Simulation summary

Calculations on B2 WMo (Pm-3m) (-0.75% biaxial strain in the (001) plane) with r2SCAN yield a N(E) within ~0.2 eV of EF of 0.470 states/eV per atom, an E_strain of 3.248 meV per atom and a direction-averaged in-plane stress σip (positive for tension) of -4.485 GPa.

Calculations on TiNbMo₄ (P2/m, no. 10) with PBE yield a N(E) within ~0.2 eV of EF of 0.777 states/eV per atom.

With LDA, we obtain for TiCu (Amm2, no. 38) (-3% [100] uniaxial strain) a N(E) within ~0.2 eV of EF of 0.946 states/eV per atom, an E_strain of 5.092 meV per atom and a uniaxial normal stress (compression negative) of -3.963 GPa.

With r2SCAN, we obtain for CoMo (Pm-3m) a N(E) within ~0.2 eV of EF of 0.788 states/eV per atom, a ⟨vF⟩ of 5.030 10⁵ m/s, a spin polarization near the Fermi level of 17.14 % and a largest local spin magnetic moment μ_spin of 1.781 Bohr magnetons.

With LAK, we obtain for GeVCSn (P3m1) a N(E) within ~0.2 eV of EF of 0.432 states/eV per atom, a spin polarization near the Fermi level of 48.47 % and a largest local spin magnetic moment μ_spin of 2.530 Bohr magnetons.

With MS2, we obtain for SnOHCl (Pmm2, no. 25) (in the TiOHCl lattice) a N(E) within ~0.2 eV of EF of 0.055 states/eV per atom.

Calculations on TaNbCN (R3m, no. 160) with PBE yield a N(E) within ~0.2 eV of EF of 0.297 states/eV per atom and a ⟨vF⟩ of 7.657 10⁵ m/s.

With r2SCAN, we obtain for SrCu₂Sb₂ (P4/nmm, no. 129) (+1% isotropic strain within the (001) plane) a N(E) within ~0.2 eV of EF of 0.306 states/eV per atom, an E_strain of 1.176 meV per atom and a direction-averaged in-plane stress σip (positive for tension) of 0.881 GPa.

In experiments on Fe2P (P-62m), the ordered moment is 0.92 μB (single crystal, for Fe, 77 K, polarized neutron diffraction at liquid-nitrogen temperature). Calculations on Fe2P (Fm-3m) with PBE yield a N(E) within ~0.2 eV of EF of 1.121 states/eV per atom, a ⟨vF⟩ of 3.137 10⁵ m/s, a spin polarization near the Fermi level of -65.29 % and a largest local spin magnetic moment μ_spin of 1.082 Bohr magnetons.

With r2SCAN+rVV10, we obtain for Pb₂Ga₂Te₅ (Cm, no. 8) a N(E) within ~0.2 eV of EF of 0.117 states/eV per atom.

Calculations on cubic Pt₃Al with revPBE yield a N(E) within ~0.2 eV of EF of 0.657 states/eV per atom and a ⟨vF⟩ of 3.878 10⁵ m/s.

Calculations on Pd2CuSn (P-6m2) with r2SCAN yield a N(E) within ~0.2 eV of EF of 0.379 states/eV per atom and a ⟨vF⟩ of 6.709 10⁵ m/s.

With r2SCAN, we obtain for Re₂CoSi (F-43m, no. 216) (in the Mn₂CoSi lattice) a N(E) within ~0.2 eV of EF of 0.358 states/eV per atom, a ⟨vF⟩ of 4.780 10⁵ m/s, a spin polarization near the Fermi level of -4.79 % and a largest local spin magnetic moment μ_spin of 1.486 Bohr magnetons.

With PBE, we obtain for CaIn₂Si₂ (P4mm, no. 99) (remark: doubtful) a N(E) within ~0.2 eV of EF of 0.143 states/eV per atom.

With PBE, we obtain for RhPtCu6 (P-6m2) (-2% biaxial strain in the (10-10) plane) a N(E) within ~0.2 eV of EF of 0.550 states/eV per atom, an E_strain of 6.094 meV per atom and a direction-averaged in-plane stress σip (positive for tension) of -4.059 GPa.

With PBE, we obtain for ordered Cs₀.₅Rb₀.₅ (P4/mmm, no. 123) (+3% isotropic strain within the (100) plane) a N(E) within ~0.2 eV of EF of 0.999 states/eV per atom, a ⟨vF⟩ of 4.656 10⁵ m/s, an E_strain of 3.169 meV per atom and a direction-averaged in-plane stress σip (positive for tension) of 0.146 GPa.

Calculations on TiCrC₂ (R-3m, no. 166) (+0.8% isotropic strain within the (0001) plane) with PBE yield a N(E) within ~0.2 eV of EF of 0.533 states/eV per atom and a ⟨vF⟩ of 2.688 10⁵ m/s.

With PBE, we obtain for CoAg (P-6m2, no. 187) (-1% [11-20] uniaxial strain) a N(E) within ~0.2 eV of EF of 0.977 states/eV per atom, a ⟨vF⟩ of 3.443 10⁵ m/s, a spin polarization near the Fermi level of -69.78 %, a largest local spin magnetic moment μ_spin of 1.817 Bohr magnetons, an E_strain of 0.822 meV per atom and a uniaxial normal stress (compression negative) of -1.741 GPa.

With rev-vdW-DF2, we obtain for ZrMoSe3Te (P3m1) a N(E) within ~0.2 eV of EF of 0.499 states/eV per atom.

Calculations on Cu (Fd-3m) with LDA yield a N(E) within ~0.2 eV of EF of 0.332 states/eV per atom.

Calculations on LaCr₂B₆ (Immm, no. 71) (in the ThCr₂B₆ lattice) with LDA yield a N(E) within ~0.2 eV of EF of 0.455 states/eV per atom.

Calculations on hexagonal YFeO₃ (P6₃/mmc, no. 194) (ferromagnetic order) with PBEsol yield a N(E) within ~0.2 eV of EF of 0.622 states/eV per atom, a spin polarization near the Fermi level of -2.98 % and a largest local spin magnetic moment μ_spin of 3.352 Bohr magnetons.

Calculations on simple cubic Bi with LDA yield a N(E) within ~0.2 eV of EF of 0.539 states/eV per atom and a ⟨vF⟩ of 17.24 10⁵ m/s.

Calculations on Co₂CuAl₂ (I4/mmm, no. 139) with r2SCAN yield a N(E) within ~0.2 eV of EF of 0.703 states/eV per atom, a spin polarization near the Fermi level of -60.18 % and a largest local spin magnetic moment μ_spin of 1.491 Bohr magnetons.

With PBE, we obtain for RuCo₇ (Cmm2, no. 35) a N(E) within ~0.2 eV of EF of 1.179 states/eV per atom, a spin polarization near the Fermi level of -19.68 % and a largest local spin magnetic moment μ_spin of 1.771 Bohr magnetons.

With r2SCAN, we obtain for SrSnPb₂ (P4/mmm, no. 123) (under 0.5 GPa pressure) (remark: doubtful) a N(E) within ~0.2 eV of EF of 0.376 states/eV per atom and a ⟨vF⟩ of 5.000 10⁵ m/s.

Calculations on ThGeSe (I4/mmm, no. 139) (-1.2% [100] uniaxial strain) with r2SCAN yield a N(E) within ~0.2 eV of EF of 0.147 states/eV per atom, an E_strain of 1.519 meV per atom and a uniaxial normal stress (compression negative) of -1.647 GPa.

With r2SCAN, we obtain for ordered Sn₀.₅Ge₀.₅ (Imm2, no. 44) a N(E) within ~0.2 eV of EF of 0.057 states/eV per atom.

With PBEsol, we obtain for PtGe (R-3m, no. 166) a N(E) within ~0.2 eV of EF of 0.455 states/eV per atom and a ⟨vF⟩ of 3.435 10⁵ m/s.

Calculations on an ultrathin sheet of GaSbSTe₂ with PBEsol yield a N(E) within ~0.2 eV of EF of 0.353 states/eV per atom.

With r2SCAN, we obtain for ordered GaP₀.₅Sb₀.₅ (R3m, no. 160) a N(E) within ~0.2 eV of EF of 0.020 states/eV per atom.

With PBEsol, we obtain for L11 PtCu (+1% isotropic strain within the (0001) plane) (remark: doubtful) a N(E) within ~0.2 eV of EF of 0.443 states/eV per atom.